Calculations on rhombohedral Bi2RuTiO6 (space group R-3m, No. 166) with HSEsol yield a calculated band-gap energy of 0.6 eV.
With DFT-PBEsol, we obtain for monoclinic NaAuTe2 (space group C2/m, No. 12) (biaxial ε∥ = +1%, (001) plane) a calculated band-gap energy of 0.0 eV.
With DFT (LDA), we obtain for cubic SrAlBr6 (space group Fm-3m, No. 225) a calculated band-gap energy of 0.0 eV.
With rev-vdW-DF2, we obtain for monoclinic nitrogen (space group C2/c, No. 15) (at 6 GPa) a calculated band-gap energy of 6.2 eV. Experiment gives N2 (Pa-3) an optical gap of 8.5 eV (film, 6 K, VUV absorption).
With DD-r²SCANH, we obtain for hcp argon a calculated band-gap energy of 14.4 eV. As measured, Ar (Fm-3m) has a band gap of 14.15 eV.
With GAM, we obtain for CuPS3 (space group P42/mnm) (at 2 GPa) a calculated band-gap energy of 1.5 eV. Experiment gives CuPS3 (P42/mnm) at ambient pressure a band gap of 2.2 eV (298 K, UV-vis diffuse reflectance).
With AK13, we obtain for Sc2In3AlN6 (space group P3m1) (+3.6% biaxial strain in the (0001) plane, other dimensions held) a calculated band-gap energy of 1.6 eV.
Calculations on hexagonal Ti2Se (space group P6_3/mmc, No. 194) (at the lattice parameters of Hf2Se) with optPBE-vdW yield a calculated band-gap energy of 0.0 eV.
With mBEEF, we obtain for orthorhombic RaAg2SiTe4 (space group I222, No. 23) a calculated band-gap energy of 0.4 eV.
Calculations on triclinic Rb2BaZn2S4 (space group P1, No. 1) with BLYP yield a calculated band-gap energy of 2.0 eV.
With TM, we obtain for tetragonal AuIn2 (space group I4/mcm, No. 140) a calculated band-gap energy of 0.0 eV. Experiment gives AuIn2 (Fm-3m) a band gap of 0 eV (a metal, no gap).
Calculations on orthorhombic Fe7Ni (space group Pmmm, No. 47) with r²SCAN+rVV10 yield a calculated band-gap energy of 0.0 eV.